Computed values

orthorhombic HfK2HF5 (space group #38), pressure: 4 GPa
functional: DFT-HSE06
mean atomic volume: 12.7 A^3/atom

tetragonal Ga4Au4PdNi3Pt4 (space group #107)
functional: PET-OMat-S (machine-learned potential)
mean atomic volume: 14.9 A^3/atom

Cs2HI (space group P4/mbm), -0.5% biaxial strain in the (001) plane
functional: DFT-PBEsol
mean atomic volume: 40.1 A^3/atom

In8Ge3 (space group C2/m)
functional: DFT-PBEsol
mean atomic volume: 23.6 A^3/atom

MnSn2 (space group I4/mmm)
functional: DFT-HSE06
remark: not the ground state; doubtful: it relaxed to a cell whose proportions differ from the given one's by over 8%
mean atomic volume: 23.6 A^3/atom
experiment: MnSn2 (I4/mcm): volume = 20.13 Å³/atom (diffraction)

triclinic TeSe3O (space group #1), -1.5% biaxial strain parallel to (001)
functional: DFT-PBEsol
mean atomic volume: 23.4 A^3/atom

ZrSc2Pt3In3 (space group Amm2)
functional: PET-OMAD-S (machine-learned potential)
mean atomic volume: 19.0 A^3/atom

α′-FeCo
functional: DFT (LDA)
mean atomic volume: 10.6 A^3/atom
experiment: volume = 11.66 Å³/atom (diffraction)

orthorhombic TaGeW2Si2 (space group #38)
functional: DFT-r2SCAN
mean atomic volume: 15.0 A^3/atom

orthorhombic Pb2In4AgLiSr2 (space group #38)
functional: DFT-r2SCAN
mean atomic volume: 27.6 A^3/atom

AlO (space group Imm2)
functional: DFT-r2SCAN
mean atomic volume: 14.5 A^3/atom

trigonal MoF6 (space group #162)
functional: r2SCAN+D3(BJ)
remark: doubtful: two programs disagree under rev-vdW-DF2
mean atomic volume: 13.6 A^3/atom
experiment: MoF6 (Pnma): volume = 14.21 Å³/atom (diffraction)